formula  symmetry  system  method  remark  result  experiment
trigonal Al3BiAsSb  P3m1  -  GGA-PBEsol  without LO-TO splitting  highest zone-center phonon frequency 347 cm-1  -
rhombohedral InGaZnO4  R3m  uniaxial strain ε = -1% along [11-20]  GGA-PBEsol  -  mean transverse strain 0.349 %  -
tetragonal PrLuAgZn  P4mm  -  GGA-PBEsol  -  mean Fermi velocity 0.993 10⁵ m/s  -
monoclinic ordered Al1.75Ga0.25NP  Pm  P = 4 GPa  PET-OMat-S (machine-learned potential)  -  volume 14.7 Å³/atom  -
Pb6S5Se  P-3m1  -  PET-OMAD-S (machine-learned potential)  -  formation energy -0.55 eV/atom  -
tetragonal AlPd6Au  P4/mmm  -  rVV10  -  density of states within about 0.2 eV of the Fermi level 0.912 states/eV per atom  -
rutile HfO2  P4_2/mnm  -  GGA-PBE  -  lowest optical phonon at the zone centre (negative if imaginary) 94.04 cm⁻¹; mean electronic relative permittivity 4.644  HfO2 (phase not stated): electronic permittivity = 4 (refractive index squared)
rutile GeO2  P4_2/mnm  Pnnm starting model  r²SCAN  doubtful: it includes the strain energy of another functional's geometry  formation energy -1.81 eV/atom  formation enthalpy = -580.1 kJ/mol (298.15 K)